Computed values

Compound	Space group	Case	lab value	Theory	Computed minimum direct band gap [eV]
ordered Mg0.5Cd0.5GeO2	Pm, #6	same cell size and shape as MgCdSn2O4	-	GGA-PBE	0.985
H4Li4O10SSe	P1, #1	uniaxial strain ε = -1% along [100]	-	GGA-PBEsol	4.300
ordered W0.75Mo0.25O3	Pmm2, #25	uniaxial strain ε = -1.5% along [010]	-	HSE06 hybrid DFT	1.469
ordered Cd0.5Zn0.5S	R3m, #160	[0001] axis strained by -2.4%, remaining dimensions unchanged	-	HSE06@PBE	2.425
wurtzite GaP	P63mc	+1.6% biaxial strain in the (10-10) plane, other dimensions held	GaP (P63mc): band gap 2.19 eV (nanostructure, film, 10 K, photoluminescence excitation)	PBE0@PBE	2.624
ordered Sc0.5Al0.5N	R-3m, #166	+2% (0001) biaxial strain	-	LAK	2.350
cubic Cs3Sb	Fm-3m, #225	uniaxial strain ε = +1.2% along [110]	unstrained Cs3Sb (alloy, Fd-3m): band gap 1.6 eV (300 K)	GLLB-SC	2.862
rock salt BrRb	Fm-3m, #225	+2% (001) biaxial strain	unstrained BrRb (rocksalt, Fm-3m): band gap 7.4 eV	GW (G0W0@PBE)	6.671